According to vdW-DF, MoNbSe$_{2}$Te$_{2}$ (space group P3m1, No. 156) has a density of states within about 0.2 eV of the Fermi level of 0.598 states/eV per atom and a largest spin moment on one atom of 0.001 μB. At the GW (G0W0@r2SCAN) level, Au$_{2}$Br$_{4}$CsRb$_{5}$ (space group C2/m, No. 12) (-1% biaxial strain parallel to (001)) shows a calculated band gap of 5.5 eV. According to r2SCAN, CNNbTi (space group P2$_{1}$/m, No. 11) has an energy of formation of -1.3 eV per atom. At the HSEsol+SOC level, Cd$_{2}$STe$_{3}$Zn$_{2}$ (space group C2, No. 5) shows a volume of 28 Å³ per atom. According to QSGW, bismuth sulfide iodide (BiSI) (space group P3m1, No. 156) has a calculated smallest direct gap of 3.227 eV. When BiSI (Pnma) is measured, the smallest direct gap is 1.63 eV (room-temperature photoluminescence peak). According to DD-PBE0, zinc silicate-III has a calculated smallest direct gap of 6.300 eV. As measured, Zn2SiO4 (willemite, R-3) has a band gap of 5.4 eV. According to WC, AlBMo MAB phase has a density of states within about 0.2 eV of the Fermi level of 0.236 states/eV per atom. According to PBEsol, weberite-type La3TaO7 (space group Cmcm) (-2% uniaxial strain along [010]) has a volume of 14 Å³ per atom.